PBE predicts that orthorhombic HfCrGa₄ in No. 47 has a volume of 16.9 Å³ per atom.
PBE predicts that monoclinic Ti₄Si₃Ge in No. 10 has a volume of 15.1 Å³ per atom.
PET-OMat-S (machine-learned potential) predicts that rhombohedral SnGeSi₁₂ in No. 160 has a volume of 21.6 Å³ per atom.
PW91 predicts that wurtzite GaAs in No. 186 has a volume of 23.9 Å³ per atom. When GaAs (F-43m) is measured, the volume is 22.59 Å³/atom (diffraction).
r²SCAN predicts that cubic perovskite CsCaF₃ in No. 221 has a volume of 18.5 Å³ per atom.
LDA predicts that WRe3S4Te4 in R3m has a volume of 20.7 Å³ per atom.
PBE gives Pd2GeSi in P4/mmm (at 8 GPa) a volume of 14.5 Å³ per atom.
EAM (force field) gives FePd3Ni3Al in P-4m2 a volume of 13.4 Å³ per atom.